Simulation summary

## rhombohedral Sr7Ag2Al12O24 (space group R3m)
r²SCAN results
formation energy: -3.04 eV/atom

## orthorhombic vanadyl hydroxide (space group Amm2)
r2SCAN+D4 results
volume: 8.3 Å³/atom

## tetragonal lanthanum aluminum germanide (space group I41md)
r²SCAN results
volume: 23.6 Å³/atom
experimental value: volume 23.23 Å³/atom (diffraction)

## cubic Sc2HfMo (space group Fm-3m)
GGA-PBEsol results
volume: 19.5 Å³/atom

## tetragonal NaCaN (space group P4/nmm)
r²SCAN results
static dielectric constant: 65.2

## tetragonal MgZrNi2Bi2 (space group I-42d), temperature: 300
scattering in proportion to the density of states in r2SCAN with spin-orbit coupling results
Seebeck coefficient without doping at 300 K, with scattering in proportion to the density of states: 447 μV/K

## orthorhombic LuScO2I2 (space group Pma2)
optB86b-vdW results
density: 6.20 g/cm³

## rhombohedral ordered BSe0.5S0.5 (space group R3m)
r2SCAN+rVV10 results
formation energy: -0.33 eV/atom

## triclinic mercury(I) oxide (space group P-1), temperature: 600, doping: 20
r²SCAN results
conductivity mass with 10²⁰ electrons per cm³ at 600 K: 0.43 mₑ
complexity factor with 10²⁰ electrons per cm³ at 600 K: 1.5
peak power factor with electrons at 600 K for 10 fs along the best axis: 21.7 μW/(cm K²)
conductivity mass with 10²⁰ holes per cm³ at 600 K: 0.69 mₑ
complexity factor with 10²⁰ holes per cm³ at 600 K: 9.1
peak power factor with holes at 600 K for 10 fs along the best axis: 133.0 μW/(cm K²)

## BiNbO4 (space group I41/a)
r²SCAN results
magnetic moment: 0.00 μB/atom

## rhombohedral La3Th5P8 (space group R-3m)
r²SCAN results
formation energy: -1.79 eV/atom

## rhombohedral ordered Hf0.25Zr0.75Fe2 (space group R3m)
r²SCAN results
root-mean-square Fermi velocity: 3.31 10⁵ m/s
excess of the majority spin's squared plasma frequency over the minority's: -0.1 eV²

## tetragonal SrCaSi (space group P4/nmm)
HSE results
computed band gap: 0.85 eV

## RhBe3 (space group Pmmn)
GGA-PBEsol results
volume: 9.2 Å³/atom

## cubic TiNi3H4 (space group Pm-3m)
r²SCAN results
formation energy: -0.13 eV/atom

## rammelsbergite (nickel diarsenide) (space group Pnnm)
r2SCAN+rVV10 results
magnetic moment: 0.00 μB/atom